In₂Ru [Fddd, #70], under 3 GPa by PBEsol => lowest optical phonon at the zone centre (negative if imaginary) 49.18 cm⁻¹
TiTaC [Cm, #8] by PBEsol+DMFT => largest lasting moment of a d shell in the paramagnet 0.128 μB, largest instantaneous moment of a d shell 1.563 μB, mass enhancement of the quasiparticles 1.091
SnPd₅Se₂ [I4/mmm, #139], (001) plane strained biaxially by -3% by rVV10 => density of states within about 0.2 eV of the Fermi level 0.381 states/eV per atom, energy relative to the unstrained cell 15.58 meV/atom, mean in-plane stress, positive in tension -4.997 GPa
SrBa₂NSb [P4/mmm, #123] by PET-MAD-S 1.6+D3(BJ) (machine-learned potential) => volume 30.7 Å³/atom
Al6SbAs5 [Cm] by MACE-MPA-0 (machine-learned potential) => energy of formation -0.19 eV/atom
Zn₂In [R3̄m, #166] by HSE06 => density of states within about 0.2 eV of the Fermi level 0.329 states/eV per atom, mean Fermi velocity 12.49 10⁵ m/s
Zn₃MgSe₄ [P4̄3m, #215], lattice fixed to that of MgZn₃S₄ by PBEsol => static permittivity 8.2
MgCd2HgS4 [Pm] by r²SCAN => lattice constant a 6.724 Å, lattice constant b 4.141 Å, lattice constant c 7.136 Å, density 4.829 g/cm³, mean distance to the nearest neighbour 2.499 Å, β of the conventional cell 90.04 °
AgCsFr₂F₆ [Fm3̄m, #225] by r²SCAN (remark: doubtful) => lowest optical phonon at the zone centre (negative if imaginary) -79.24 cm⁻¹
CoSrSi [P4/nmm, #129] by r²SCAN => volume 22.9 Å³/atom
Bi₂BaO₄ [C2/m, #12], (100) plane strained biaxially by -1.2% by r2SCAN+D3(BJ) (remark: without LO-TO splitting) => top optical phonon 661 cm-1
BiAlCdTe [Cm, #8] by HSE06 => volume 33.5 Å³/atom
AlTa₄Ge [I422, #97] by rSCAN => density of states within about 0.2 eV of the Fermi level 0.555 states/eV per atom
HfSiC₂ [Pmc2₁, #26] by SevenNet-0 (machine-learned potential) => energy of formation -0.26 eV/atom
Ti₈CN [Fm3̄m, #225] by LDA (remark: doubtful: it includes the strain energy of another functional's geometry) => energy of formation -0.59 eV/atom
AgLaOSe [P4/nmm, #129] by PBEsol => volume 19.2 Å³/atom
AlGa₂BSb₄ [I4̄2m, #121] by PET-OMAD-S (machine-learned potential) => volume 25.5 Å³/atom
NbTiZrN₃ [P312, #149] by PET-OMat-S (machine-learned potential) => energy of formation -1.27 eV/atom
Ga₂AgLiSe₄ [I4̄, #82] by r2SCAN+D3(BJ) => hole mass (harmonic mean over directions) 0.491 m_e, highest zone-centre vibration of the computed cell 344.3 cm⁻¹
SnPd₂Au₂Sb [R3m, #160] by PBEsol => density of states within about 0.2 eV of the Fermi level 0.399 states/eV per atom, Drude plasma energy (mean over directions) 4.823 eV, Drude plasma energy (in the basal plane) 5.256 eV, Drude plasma energy (along c) 3.811 eV, resistivity times mean free path, ρλ (mean over directions) 15.76 10⁻¹⁶ Ω m², resistivity times mean free path, ρλ (in the basal plane) 13.73 10⁻¹⁶ Ω m²
Al₃Rh [Pm3̄n, #223] by PET-OMat-S (machine-learned potential) => bulk modulus 137 GPa
epsilon-diindium trisulfide by MACE-MPA-0 (machine-learned potential) (remark: without LO-TO splitting) => top optical phonon 311 cm-1; vs experiment: In2S3 (beta, I41/amd): highest zone-centre phonon = 368 cm⁻¹ (300 K, Raman)
MgBaC₂O₆ [R3̄, #148] by BLYP => energy of formation -2.28 eV/atom; vs experiment: MgBaC2O6 (R-3c): formation enthalpy = -2351 kJ/mol (298.15 K, temperature dependence of the solubility product)
Y₂GeO₅ (yttrium oxyorthogermanate) [Cmc2₁, #36] by LC-ωPBE => theoretical smallest direct gap 9.377 eV